First-principles data

* NaBi (space group I41/amd, No. 141): r2SCAN meta-GGA volume 29.1 Å³/atom
* CoNbI6 (space group Pc): r2SCAN+U+rVV10 volume 37.5 Å³/atom
* TlAuS2 (space group P4/mbm): r2SCAN+rVV10 volume 24.2 Å³/atom
* KLaMn2Ge2 (space group P4/nmm, No. 129): r2SCAN meta-GGA volume 24.4 Å³/atom
* Na3InCl6 (space group P63/mcm, No. 193): r2SCAN+rVV10 volume 27.1 Å³/atom
* nickel ditelluride (space group R-3m, No. 166): r2SCAN meta-GGA volume 24.5 Å³/atom; vs expt.: NiTe2 (P-3m1): volume 22.94 Å³/atom (diffraction)
* KLi2Bi (space group Pmmn): r2SCAN+rVV10 volume 28.5 Å³/atom
* Lu3MnC4 (space group Immm, No. 71): r2SCAN meta-GGA volume 12.8 Å³/atom
* K3TaS4 (space group Cmc21): DFT (PBE) volume 30.6 Å³/atom; vs expt.: K3TaS4 (Pnma): volume 29.71 Å³/atom (293 K, diffraction)
* calcium diiodide (space group Pnnm, No. 58): r2SCAN+rVV10 volume 40.5 Å³/atom
* infinite-layer LaNiO2: r2SCAN+U volume 13.2 Å³/atom
* EuO(OH) (space group R-3m): r2SCAN meta-GGA volume 13.2 Å³/atom